Computed values

Task: estimate the HSE03 result for a cubic BSb(110) slab (9.2 Å thick).
Answer: electron affinity χ 4.34 eV

Task: estimate the PBE result for the (11-20) surface of InGaTe2 in R-3m (4.2 Å film).
Answer: electron affinity χ 4.53 eV

Experimentally, ZnTe (F-43m) has an electron affinity of 3.53 eV.
Task: estimate the PBEsol result for a ZnTe(110) slab (8.6 Å thick).
Answer: electron affinity χ 3.33 eV

Q: What does LDA give for an anosovite-type Ta$_{3}$N$_{5}$(001) slab (15.4 Å thick)?
A: The electron affinity χ is 3.76 eV.

Task: estimate the PBE+D3(BJ) result for a sheet of InGaSSe in R3m (2 layers).
Answer: electron affinity χ 4.66 eV

Q: What does HSE06@PBE give for a MgHgSeTe(11$\bar{2}$0) slab in R3m, no. 160 (6.7 Å thick)?
A: The electron affinity χ is 3.63 eV.

Task: estimate the optB86b-vdW result for the (11-20) surface of ZnGePAs in R3m (8.0 Å film).
Answer: electron affinity χ 4.81 eV

Task: estimate the LDA result for the (11-20) surface of Ga2AlAs3 in P3m1 (6.0 Å film).
Answer: electron affinity χ 4.97 eV

Task: estimate the PBEsol result for a β-BaZn$_{2}$As$_{2}$(101) slab (11.7 Å thick).
Answer: electron affinity χ 4.11 eV

Q: What does PBE give for a GaAl$_{3}$N$_{4}$(100) slab in Pmn2$_{1}$, no. 31 (6.3 Å thick)?
A: The electron affinity χ is 3.32 eV.

Task: estimate the PBEsol result for the Mg3SSeTe (100) surface in Imm2 (8.5-Å-thick slab).
Answer: electron affinity χ 3.45 eV

Task: estimate the LDA result for the (001) surface of La2SO6 in C2/c (8.1 Å film).
Answer: electron affinity χ 1.15 eV